According to r2SCAN, LaLuAl2O6 (space group R32) has a mean atomic volume of 10 A^3/atom.
At the SevenNet-0 (machine-learned potential) level, Tl6Sb5Bi (space group P-4m2) shows a mean atomic volume of 40 A^3/atom.
According to BLYP, LaAgO2 (space group P6_3/mmc) (at 10 gigapascals) has a mean atomic volume of 19 A^3/atom.
At the PET-OMAD-S (machine-learned potential) level, ScTlS2 (space group P6_3/mmc) ((10-10) in-plane biaxial strain of +1%) shows a mean atomic volume of 22 A^3/atom.
According to MACE-MPA-0 (machine-learned potential), Nb4VN5 (space group I4/mmm) has a mean atomic volume of 11 A^3/atom.
According to PET-OMat-S (machine-learned potential), GeSn7 (space group P-43m) has a mean atomic volume of 35 A^3/atom.
According to SevenNet-0 (machine-learned potential), PtPdCo2 (space group C2/m) has a mean atomic volume of 14 A^3/atom.
At the SevenNet-l3i5+D3(BJ) (machine-learned potential) level, ScAlN2 (space group P3m1) shows a mean atomic volume of 12 A^3/atom.
At the PBE+D3(BJ) level, Sb2SiO5 (space group Imm2) shows a mean atomic volume of 15 A^3/atom.
At the PBE level, Ag5Pb2O6 (space group P-31m) (-1.5% biaxial strain in the (11-20) plane) shows a mean atomic volume of 16 A^3/atom. In experiments on unstrained Ag5Pb2O6 (P-31m), the volume is 15.13 Å³/atom (diffraction).
At the SevenNet-l3i5 (machine-learned potential) level, Sc2GaAlO6 (space group R3) (at 5 GPa) shows a mean atomic volume of 10 A^3/atom.
According to PBE, SrGa2In2 (space group Imm2) has a mean atomic volume of 26 A^3/atom.
According to LDA, Pb4SSeTe2 (space group C2/m) (-1.5% [100] uniaxial strain) has a mean atomic volume of 29 A^3/atom.
At the PET-OMAD-S+D3(BJ) (machine-learned potential) level, ZrI4 (zirconium tetraiodide) (space group P2/c) shows a mean atomic volume of 35 A^3/atom.
At the r2SCAN+rVV10 level, Hg4ZnS5 (space group R3m) shows a mean atomic volume of 24 A^3/atom.
At the vdW-DF-C09 level, Sn7C3Ge4 (space group R3m) shows a mean atomic volume of 24 A^3/atom.
At the AM05 level, CsO (cesium peroxide) (space group F-43m) (at 1 gigapascals) shows a mean atomic volume of 32 A^3/atom. Experiment gives CsO (Immm) at ambient pressure a volume of 26.11 Å³/atom (diffraction).
At the LDA level, Na2Zn (space group I4/mcm) (remark: doubtful: it relaxed to a cell whose proportions differ from the given one's by over 8%) shows a mean atomic volume of 23 A^3/atom.
According to PBE, Ta2O5 (tantalum(V) oxide) (space group Pmmn) has a mean atomic volume of 14 A^3/atom. Experiment gives Ta2O5 (Pmmm) a volume of 12.73 Å³/atom (diffraction).
At the PBE level, Co2HfSi2 (space group I4/mmm) shows a mean atomic volume of 13 A^3/atom.
At the PBEsol level, hexagonal WC (space group P-6m2) shows a mean atomic volume of 10 A^3/atom. In the lab, it shows a volume of 10.38 Å³/atom (300 K, diffraction).
According to PBE, MgCdCo2O4 (space group Pm) has a mean atomic volume of 13 A^3/atom.
According to PBEsol, Mn3GaN (manganese gallium nitride) (space group Pm-3m) (FM ordering) has a mean atomic volume of 10 A^3/atom. In the lab, Mn3GaN (Pm-3m) shows a volume of 11.85 Å³/atom (diffraction).
According to PBE, Ti2NbHfSi4 (space group Pmmm) has a mean atomic volume of 16 A^3/atom.
At the MACE-MPA-0+D3(BJ) (machine-learned potential) level, Na3OCl (space group Pm-3m) ((001) in-plane biaxial strain of +2%) shows a mean atomic volume of 19 A^3/atom. As measured, unstrained Na3OCl (Pm-3m) has a volume of 18.18 Å³/atom (diffraction).
According to BLYP, PdAu (space group R-3m) ((0001) in-plane biaxial strain of +1.5%) has a mean atomic volume of 18 A^3/atom.
At the PBEsol level, rhombohedral potassium niobium oxide (space group R3m) (at 4 gigapascals) shows a mean atomic volume of 12 A^3/atom. In the lab, KNbO3 (P4mm) at ambient pressure shows a volume of 12.98 Å³/atom (diffraction).
According to PBEsol, Co5Pd (space group Amm2) ((001) in-plane biaxial strain of -1.5%) has a mean atomic volume of 11 A^3/atom.
According to rigid-ion Morse (force field), SrCaCo2O4 (space group I4/mmm) ((110) in-plane biaxial strain of +1.5%) (remark: doubtful: it relaxed to a cell whose proportions differ from the given one's by over 8%) has a mean atomic volume of 13 A^3/atom.
At the PBEsol level, MoCu (space group R-3m) shows a mean atomic volume of 14 A^3/atom.
According to SevenNet-l3i5 (machine-learned potential), CsRbLi4Cl6 (space group C2/m) has a mean atomic volume of 25 A^3/atom.
According to MACE-MPA-0 (machine-learned potential), ZrSi3O8 (space group C2) has a mean atomic volume of 18 A^3/atom.